Calculated properties

mBEEF run on γ-Sr2GeSe4 finished: calculated maximum bandgap in the neighbourhood of the Fermi energy = 2.427 eV, calculated E_LUMO − E_HOMO = 2.427 eV [experiment: band gap 2.0 eV (optical)]
HSE12 run on Mg2C3 (dimagnesium tricarbide) (C2/m), Pb at the Mg position, 4.17% Pb-doped finished: calculated maximum bandgap in the neighbourhood of the Fermi energy = 2.385 eV, calculated E_LUMO − E_HOMO = 2.385 eV
r2SCAN run on ZnCd2S2Te (P3m1) finished: calculated maximum bandgap in the neighbourhood of the Fermi energy = 0.801 eV, calculated E_LUMO − E_HOMO = 0.801 eV
mBEEF run on AuScBa2O6 (Fm-3m), S at the O position, 1-in-24 replacement finished: calculated maximum bandgap in the neighbourhood of the Fermi energy = 1.037 eV, calculated E_LUMO − E_HOMO = 1.037 eV
r2SCAN+rVV10 run on NaO2Br (P21/c), neutral O vacancy (4-fold site), periodic cell with 32 atoms finished: calculated maximum bandgap in the neighbourhood of the Fermi energy = 2.077 eV, calculated E_LUMO − E_HOMO = 2.077 eV
revTPSS run on SiO2 (silicon(IV) oxide) (I-42d) finished: calculated maximum bandgap in the neighbourhood of the Fermi energy = 6.283 eV, calculated E_LUMO − E_HOMO = 6.283 eV [experiment: SiO2 (phase not stated): band gap 9.0 eV (indirect)]
PBEsol run on Rb2PdO2 (Cmc21) finished: calculated maximum bandgap in the neighbourhood of the Fermi energy = 1.186 eV, calculated E_LUMO − E_HOMO = 1.186 eV
HSE06 run on zinc blende indium monophosphide finished: calculated maximum bandgap in the neighbourhood of the Fermi energy = 1.361 eV, calculated E_LUMO − E_HOMO = 1.361 eV [experiment: band gap 1.42 eV (Varshni fit to 0 K)]
LDA run on GaScY2N4 (C2/m), neutral Y antisite on the Sc site, periodic cell with 32 atoms finished: calculated maximum bandgap in the neighbourhood of the Fermi energy = 0.474 eV, calculated E_LUMO − E_HOMO = 0.474 eV
mBEEF run on Be2LiNaP2 (P-3m1) finished: calculated maximum bandgap in the neighbourhood of the Fermi energy = 1.981 eV, calculated E_LUMO − E_HOMO = 1.981 eV
HSE06 run on Zn4STe3 (P1), neutral Te vacancy (site 1 of 3), periodic cell with 32 atoms finished: calculated maximum bandgap in the neighbourhood of the Fermi energy = 1.759 eV, calculated E_LUMO − E_HOMO = 1.759 eV
HSE06 run on tetragonal BaO2 (I4/mmm) finished: calculated maximum bandgap in the neighbourhood of the Fermi energy = 3.845 eV, calculated E_LUMO − E_HOMO = 3.845 eV
HSE06 run on B3 beryllium monosulfide, Sb at the S position, 1-in-27 replacement finished: calculated maximum bandgap in the neighbourhood of the Fermi energy = 2.214 eV, calculated E_LUMO − E_HOMO = 0.000 eV, net spin magnetisation per cell = 1 μ_B, largest on-site spin moment = 0.431 μ_B [experiment: undoped BeS (F-43m): band gap 5.5 eV]
HSE06 run on Cu3K2RbAs2 (R-3m) finished: calculated maximum bandgap in the neighbourhood of the Fermi energy = 2.065 eV, calculated E_LUMO − E_HOMO = 2.065 eV
r2SCAN run on Ag2BeSiTe4 (I-4), Sn at the Si position, 1-in-4 replacement finished: calculated maximum bandgap in the neighbourhood of the Fermi energy = 0.996 eV, calculated E_LUMO − E_HOMO = 0.996 eV
r2SCAN run on BaClBr (Pnma), neutral Br vacancy, 24-atom cell finished: calculated maximum bandgap in the neighbourhood of the Fermi energy = 3.962 eV, calculated E_LUMO − E_HOMO = 0.831 eV
PBEsol run on AuCsNH3 (C2/c) finished: calculated maximum bandgap in the neighbourhood of the Fermi energy = 0.559 eV, calculated E_LUMO − E_HOMO = 0.559 eV
PBE0 run on CrO2F2 (chromium difluoride dioxide) (P21/c), Se at the O position (site 1 of 2), 1-in-16 replacement (remark: doubtful: a label or description may not fit the structure that was computed) finished: calculated maximum bandgap in the neighbourhood of the Fermi energy = 2.725 eV, calculated E_LUMO − E_HOMO = 2.725 eV
SOGGA run on CuLa2SbS5 (Ima2) finished: calculated maximum bandgap in the neighbourhood of the Fermi energy = 1.475 eV, calculated E_LUMO − E_HOMO = 1.475 eV [experiment: band gap 2.06 eV]
LDA+SOC run on rhombohedral strontium monouranate, S at the O position (10-fold site), 3.57% S-doped finished: calculated maximum bandgap in the neighbourhood of the Fermi energy = 1.450 eV, calculated E_LUMO − E_HOMO = 1.450 eV
HSE06+D3(BJ) run on PoI4 (polonium(IV) iodide) (P-1), Se at the I position (2-fold site), 1-in-24 replacement (remark: doubtful) finished: calculated maximum bandgap in the neighbourhood of the Fermi energy = 1.350 eV
B1WC run on SnGe3S2Te2 (Pm), Pb at the Ge position (next to 1 S), 1-in-12 replacement (remark: doubtful) finished: calculated maximum bandgap in the neighbourhood of the Fermi energy = 0.554 eV, calculated E_LUMO − E_HOMO = 0.554 eV
HSE06 run on Li2K2SSe (P4mm), neutral K vacancy (14-fold site), periodic cell with 24 atoms (remark: doubtful: a hybrid seldom loses a moment, so this one has probably kept a false state from its start) finished: calculated maximum bandgap in the neighbourhood of the Fermi energy = 3.853 eV, calculated E_LUMO − E_HOMO = 0.000 eV, net spin magnetisation per cell = 0.000 μ_B, largest on-site spin moment = 0.000 μ_B
SCAN0 run on Cu3K3As2 (R-3m), neutral Cu antisite on the As site, periodic cell with 32 atoms finished: calculated maximum bandgap in the neighbourhood of the Fermi energy = 1.850 eV, calculated E_LUMO − E_HOMO = 1.850 eV